We ran DFT (PBEsol) on ordered Hg₀.₅Mg₀.₅Se₀.₇₅Te₀.₂₅ in P-4m2 (biaxial ε∥ = -0.8%, (100) plane) and found that its calculated smallest direct gap is 0.173 eV.
When Ru2IrNi2Al5 in P4mm is calculated with r2SCAN meta-GGA, the resistivity at 300 K is 10.3 μΩ cm.
When TiSiC₂ in P3m1 (under 6 GPa) is calculated with r2SCAN meta-GGA, the calculated smallest direct gap is 1.211 eV.
We ran DFT (PBEsol) on BaCa₂Sb₂ (barium calcium antimonide) in P-3m1 and found that its long-wavelength refractive index (mean over directions) is 2.865.
We ran PET-OMAD-S (machine-learned potential) on the Hf-Ti-Pt compound Hf₂TiPt₉ in P-3m1 (biaxial ε∥ = -2.25%, (0001) plane) (remark: without LO-TO splitting) and found that its top optical phonon is 203 cm⁻¹.
When BaZrN2 in P4/nmm is calculated with DFT (PBEsol), the volume is 17.8 Å³ per atom.
We ran DFT (PBEsol) on ordered W₀.₅Mo₀.₅Pt in P4/mmm (constrained to the WMoRh₂ lattice) and found that its lowest optical phonon at the zone centre (negative if imaginary) is 109.9 cm⁻¹.
We ran rVV10 on LaI₃ (lanthanum iodide) in Cmcm and found that its volume is 39.5 Å³ per atom.
We ran r2SCAN meta-GGA on La2AgIn3 in P3m1 (at 1.5 GPa) and found that its lattice constant a is 4.888 Å, its lattice constant c is 7.878 Å, its density is 7.439 g/cm³, its mean distance to the nearest neighbour is 3.017 Å, its shortest distance from In to its first shell of neighbours is 2.862 Å and its longest distance from In to its first shell of neighbours is 3.775 Å.
When Cs₂VI₃F in Immm (under uniaxial strain of +1% in the [010] direction) is calculated with HSE06 hybrid DFT, the largest spin moment on one atom is 2.479 μB, the energy relative to the unstrained cell is 0.385 meV/atom and the uniaxial stress, positive in tension is 0.325 GPa.
When Sr2LuWO6 in C2/m is calculated with r2SCAN meta-GGA, the shortest distance from Lu to its first shell of neighbours is 2.176 Å and the longest distance from Lu to its first shell of neighbours is 2.181 Å.
We ran HSE06 hybrid DFT on the Ca-Pt-Au-Al compound Ca₂PtAu₅Al₄ in Cmmm and found that its calculated band gap is 0.00 eV.
We ran r2SCAN meta-GGA on KRbNa₂ZrS₃Se in Cm (remark: doubtful: the cells may differ in a second way, such as a distortion that only some of them made, so their differences needn't come from the stated change) and found that its calculated band gap is 3.45 eV.
We ran HISS on Ti3ReAu2 in P4/mmm (remark: without LO-TO splitting) and found that its top optical phonon is 338 cm⁻¹.
We ran DFT (PBEsol) on PbSi4C4Sn in P3m1 (on the lattice of GeSi4C4Sn) and found that its lowest optical phonon at the zone centre (negative if imaginary) is -39.90 cm⁻¹.
We ran DFT (PBEsol) on YCdGa in P63mc (at 4 GPa) and found that its volume is 20.6 Å³ per atom.
We ran MACE-MPA-0 (machine-learned potential) on LiHg₂GaTe₄ (lithium mercury gallium telluride) in I-42m (remark: without LO-TO splitting) and found that its top optical phonon is 267 cm⁻¹.
When CdGa₂O₄ (cadmium gallium oxide) in P-42m is calculated with r²SCAN+D4 (remark: without LO-TO splitting), the top optical phonon is 690 cm⁻¹.
When ordered In₀.₅Ga₀.₂₅Al₀.₂₅P₀.₅As₀.₅ in Cm is calculated with r2SCAN meta-GGA, the volume is 24.3 Å³ per atom.
When CdZnSe2 in P-4m2 is calculated with r2SCAN meta-GGA, the calculated smallest direct gap is 1.294 eV. Experimentally, CdZnSe2 (alloy, F-43m) has a band gap of 2.1 eV (experimental value quoted from Adachi's 2009 compilation).
When SrLaAg2Ga2 in P-3m1 (+2.4% uniaxial strain along [11-20]) is calculated with r2SCAN meta-GGA, the volume is 25.2 Å³ per atom.
We ran r2SCAN meta-GGA on Ga₅Al₂As₄Sb₃ in R3m (biaxial ε∥ = -1.5%, (10-10) plane) and found that its volume is 24.9 Å³ per atom.
We ran DFT-LDA on Zr3Mo in Immm and found that its volume is 19.7 Å³ per atom.
We ran DFT-LDA on GaBNSb in P3m1 and found that its density of states within about 0.2 eV of the Fermi level is 0.128 states/eV per atom.
When CaAl₂C₂ (calcium aluminum carbide) in P-3m1 (under 8 GPa) is calculated with DFT-LDA, the calculated band gap is 0.75 eV.
We ran HISS on the Hf-Pd-Zn compound HfPdZn₂ in P4/mmm (remark: without LO-TO splitting) and found that its top optical phonon is 198 cm⁻¹.
When AsCl2Br in P1 (at 8 GPa) is calculated with DFT-LDA, the volume is 20.7 Å³ per atom.
When the Sc-Ni-Zn compound Sc₂NiZn in Fm-3m is calculated with DFT (PBEsol), the density of states within about 0.2 eV of the Fermi level is 0.658 states/eV per atom, the mean Fermi velocity is 4.137 10⁵ m/s, the shear modulus (Hill average) is 42.09 GPa, the Young's modulus (Hill average) is 110.8 GPa, the elastic constant C11 is 147.5 GPa and the elastic constant C12 is 76.85 GPa.
When the Ta-Pt compound Ta₄Pt in R-3m is calculated with HSE06 hybrid DFT, the calculated band gap is 0.00 eV.
We ran Stillinger-Weber (force field) on Cd₃SSeTe in Imm2 and found that its bulk modulus is 50 GPa.
We ran r2SCAN meta-GGA on ordered Cd₀.₅Zn₀.₅SiSb₀.₅P₁.₅ in P1 (under 8 GPa) and found that its lattice constant a is 5.494 Å, its lattice constant b is 5.577 Å, its lattice constant c is 6.493 Å, its density is 4.614 g/cm³ and its mean distance to the nearest neighbour is 2.285 Å.
When TaRhPt2 in P4/mmm is calculated with TM, the energy of formation is -0.67 eV per atom.